Calculated properties

Q: What does HSE give for tetragonal Mo2 N2 Si1 Ti1 (P4mm, tetragonal) (using the CrMo<sub>2</sub>SiN<sub>2</sub> cell parameters)?
A: The DOS within ~0.2 eV of E<sub>F</sub> is 0.532 states/eV per atom.

Q: What does MS-B86bl give for monoclinic Pd2 Y3 Zn4 (C2/m, monoclinic)?
A: The DOS within ~0.2 eV of E<sub>F</sub> is 0.663 states/eV per atom.

Q: What does r2SCAN+D3(BJ) give for C8H4Cl2N2 (C2/c) (at 1 GPa)?
A: The lattice parameter a is 3.681 Å, the cell parameter along the b axis is 18.56 Å, the unit cell dimension c is 10.46 Å, the density ρ is 1.855 g/cc, the mean nearest-neighbor separation is 1.250 Å and the shortest C–neighbor distance in the first coordination shell is 1.082 Å.
When C8H4Cl2N2 (C2/c) is measured, a = 3.828, b = 18.905, c = 10.887 Å (120 K, X-ray diffraction, on the paper's own axes).

Q: What does optPBE-vdW give for Lu2ZnSi2 (Immm)?
A: The volume per atom is 19.3 Å^3/atom.

Task: estimate the LDA result for cubic Al4 Cu3 Pt1 (Im-3m, cubic).
Answer: DOS within ~0.2 eV of E<sub>F</sub> 0.203 states/eV per atom

Task: estimate the GGA-PBEsol result for trigonal Al1 Au6 La2 (P-3m1, trigonal) (remark: without LO-TO splitting).
Answer: highest optical phonon frequency at Γ 285 cm⁻¹

Q: What does HSE give for rhombohedral ordered Ge<sub>0.5</sub>Si<sub>0.5</sub>C (R3m, rhombohedral)?
A: The computed electronic band gap is 1.12 eV.

Task: estimate the GGA-PBEsol result for monoclinic Br2 H4 O2 Sr1 (C2/m, monoclinic).
Answer: computed direct band gap 4.879 eV

Task: estimate the rVV10 result for monoclinic C<sub>5</sub>H<sub>3</sub>Cl<sub>2</sub>HgI<sub>2</sub>N (C2/c, monoclinic).
Answer: harmonic average of the effective mass of holes over crystal directions 1.097 m₀

Task: estimate the HSE06+D3 result for C5H4N2O3Se2 (P-1).
Answer: electron band mass 2.75 m₀

Q: What does GGA-PBEsol give for TiNi3 (I4/mmm)?
A: The ΔH<sub>f</sub> is -0.45 eV per atom.
Experimentally, TiNi3 (P63/mmc) has a formation enthalpy of -168.8 kJ/mol, or -0.4374 eV/atom (298 K, direct synthesis calorimetry).

Q: What does r²SCAN give for tetragonal Ca1 Cu2 Ge1 Te4 (I-42m, tetragonal)?
A: The electron band mass is 0.52 m₀.

Task: estimate the r²SCAN result for cubic S1 V1 (Fm-3m, cubic) (remark: not the ground state; doubtful).
Answer: relative total energy (Pnma phase taken as zero) -42.79 meV per atom

Task: estimate the PET-MAD-S 1.6 (machine-learned potential) result for rhombohedral Br6 Pd1 Sr1 (R-3m, rhombohedral).
Answer: C44 18.52 GPa, isotropic Poisson ratio (VRH) 0.084, longitudinal wave velocity of the polycrystalline aggregate 2.251 km/s, transverse sound velocity v<sub>t</sub> of the polycrystalline aggregate 1.518 km/s and elastic-constant Debye temperature T<sub>D</sub> 153.6 K

Task: estimate the GGA-PBEsol result for Sr2FeCuO4 (C2/m) (at 3 GPa).
Answer: maximum local spin moment 2.360 μ_B

Q: What does HSE give for trigonal Al2 Fe2 Si1 (P-3m1, trigonal)?
A: The bulk modulus K is 180 GPa.

Q: What does MACE-MPA-0 (machine-learned potential) give for tetragonal Ca3 Hf1 O7 Zr1 (I4mm, tetragonal)?
A: The volume per atom is 14.4 Å^3/atom.

Task: estimate the GGA-PBEsol result for rhombohedral B1 Ga1 In3 Sb5 (R3m, rhombohedral).
Answer: DOS within ~0.2 eV of E<sub>F</sub> 0.091 states/eV per atom

Q: What does PET-MAD-S 1.6 (machine-learned potential) give for rhombohedral Cd4 Hg3 S6 Se1 (R3m, rhombohedral)?
A: The C44 is 11.57 GPa, the isotropic Poisson ratio (VRH) is 0.390, the longitudinal wave velocity of the polycrystalline aggregate is 3.521 km/s, the transverse sound velocity v<sub>t</sub> of the polycrystalline aggregate is 1.498 km/s and the elastic-constant Debye temperature T<sub>D</sub> is 169.8 K.

Task: estimate the r2SCAN+SOC result for orthorhombic Ru6 Si5 Zr1 (Cmmm, orthorhombic) (remark: doubtful: it includes the strain energy of another functional's geometry).
Answer: ΔH<sub>f</sub> -0.67 eV per atom

Q: What does GW (G0W0 from PBEsol) give for monoclinic Br7 Ga1 Se1 (Pc, monoclinic)?
A: The computed electronic band gap is 3.70 eV.

Task: estimate the SCAN result for rhombohedral ordered Ba<sub>0.5</sub>Sr<sub>0.5</sub>TlI<sub>3</sub> (R3, rhombohedral).
Answer: electron band mass 1.09 m₀

Task: estimate the GGA-PBEsol result for monoclinic C2 Ti5 W1 (Pm, monoclinic).
Answer: density ρ 6.700 g/cc, mean nearest-neighbor separation 2.073 Å, lattice parameter a 2.992 Å, cell parameter along the b axis 4.283 Å, unit cell dimension c 8.680 Å and angle β between the conventional lattice vectors a and c 94.78 degrees

Q: What does rVV10 give for VS3 (P-1) (+3% shear strain between [100] and [010])?
A: The mean nearest-neighbor separation is 2.224 Å, the shortest V–neighbor distance in the first coordination shell is 2.425 Å and the longest V–neighbour distance in the first coordination sphere is 2.630 Å.

Task: estimate the PET-OMAD-S (machine-learned potential) result for cubic Ir1 Mo1 (Pm-3m, cubic).
Answer: relative total energy (Pmma phase taken as zero) 664.3 meV per atom

Task: estimate the r²SCAN result for monoclinic Ga4 O8 Ti1 (C2/m, monoclinic) (at 2 GPa).
Answer: lattice parameter a 12.18 Å, cell parameter along the b axis 3.025 Å, unit cell dimension c 9.495 Å, density ρ 5.230 g/cc, mean nearest-neighbor separation 1.872 Å and shortest O–neighbor distance in the first coordination shell 1.825 Å

Q: What does r²SCAN give for trigonal ordered SnReS<sub>0.5</sub>Te<sub>3.5</sub> (P3m1, trigonal) (remark: doubtful: it includes the strain energy of another functional's geometry)?
A: The ΔH<sub>f</sub> is 0.10 eV per atom.

Q: What does r²SCAN give for rhombohedral Au2 Pb5 (R-3m, rhombohedral) (at 1.5 GPa)?
A: The lattice parameter a is 4.726 Å, the unit cell dimension c is 30.89 Å, the density ρ is 11.92 g/cc, the mean nearest-neighbor separation is 2.966 Å, the shortest Pb–neighbor distance in the first coordination shell is 2.908 Å and the longest Pb–neighbour distance in the first coordination sphere is 3.567 Å.

Task: estimate the HSE03 result for triclinic Au1 Hf2 Pt3 Zr2 (P1, triclinic).
Answer: computed electronic band gap 0.00 eV

Task: estimate the PET-OMat-S (machine-learned potential) result for orthorhombic Al6 Pt1 Ru5 (Cmmm, orthorhombic).
Answer: ΔH<sub>f</sub> -0.75 eV per atom

Task: estimate the PET-MAD-S 1.6 (machine-learned potential) result for trigonal C6 Hf1 Nb3 Si2 (P3m1, trigonal).
Answer: G<sub>H</sub> 91.32 GPa, Young's modulus E in the Hill approximation 235.6 GPa, C11 314.8 GPa, C12 98.72 GPa, C13 133.6 GPa and C33 325.5 GPa

Task: estimate the M06-SX result for InGa5Te3Se3 (Cm).
Answer: computed electronic band gap 1.79 eV